Calculated properties

* GaAl3B2P6 [Cm], -1.5% biaxial strain in the (100) plane: HSE06@PBE calculated minimum direct band gap 1.412 eV
* TiMo [Cmmm]: DFT (PBE) a-axis lattice constant 3.178 Å, unit-cell parameter b 4.667 Å, unit-cell parameter c 4.300 Å, mass density 7.489 g/cm3, nearest-neighbor distance averaged over all atoms 2.673 Å
* β-gallium(II) sulfide, -1.5% isotropic strain within the (0001) plane: DFT (LDA) strain energy per atom 4.573 meV/atom, mean in-plane stress σ_∥ (positive = tensile) -2.418 GPa
* ordered HgS0.5Te0.5 [R3m], uniaxial strain ∥ [11-20]: -0.75%: Stillinger-Weber (force field) mean atomic volume 28.9 Å^3/atom
* FeSi-type ruthenium monosilicide: DFT (LDA) Hill shear modulus 110.6 GPa, modulus of elasticity (Hill average) 287.2 GPa, stiffness matrix element C11 334.4 GPa, stiffness matrix element C12 188.5 GPa, stiffness matrix element C44 146.3 GPa
* La3CI5 [P-1]: HSE06@PBE calculated minimum direct band gap 0.655 eV
* SnZn3O4 [C2/m]: SevenNet-l3i5 (machine-learned potential) (remark: without LO-TO splitting) maximum zone-center phonon frequency (no LO-TO splitting) 447 cm-1
* B2 cobalt aluminide [Pm-3m]: DFT (PBEsol) basal-plane resistivity scaling figure of merit (ρ_0λ) 16.65 10⁻¹⁶ Ω m², ρ_0 × λ (∥ c) 16.72 10⁻¹⁶ Ω m²
* B2 NiMn [Pm-3m], at 4 GPa: revPBE calculated band-gap energy 0.00 eV; vs observed: NiMn (L1_0, P4/mmm) at ambient pressure: band gap = 0 eV (a metal, no gap)
* KAlO2 [Fd-3m]: DFT (PBEsol) mean atomic volume 16.1 Å^3/atom; vs observed: KAlO2 (Pbca): volume = 14.35 Å³/atom (300 K, diffraction)
* bcc niobium metal: MACE-MPA-0 (machine-learned potential) mean atomic volume 18.2 Å^3/atom; vs observed: volume = 18.07 Å³/atom (diffraction)
* InB4As5 [R3m]: PET-OMat-S (machine-learned potential) (remark: doubtful: it includes the strain energy of another functional's geometry) ΔH_f 0.09 eV atom⁻¹
* cubic LAO [Pm-3m]: DFT (r2SCAN) calculated band-gap energy 3.97 eV; vs observed: LaAlO3 (perovskite, R-3c): band gap = 5.6 eV
* MgCdHgSe3 [P3m1]: DFT (PBEsol) stiffness matrix element C33 75.94 GPa, stiffness matrix element C44 12.58 GPa, Poisson's ratio ν_H in the Hill approximation 0.367, polycrystalline longitudinal elastic wave velocity v_l 3.483 km/s, v_t (polycrystal) 1.597 km/s, θ_D from the mean sound velocity 177.0 K
* Ti3Hf2C2N3 [I4/mmm], +0.8% isotropic strain within the (001) plane: DFT (PBE) mean atomic volume 11.0 Å^3/atom
* LuGaO3 [P63/mmc]: PBE0@PBE calculated minimum direct band gap 5.518 eV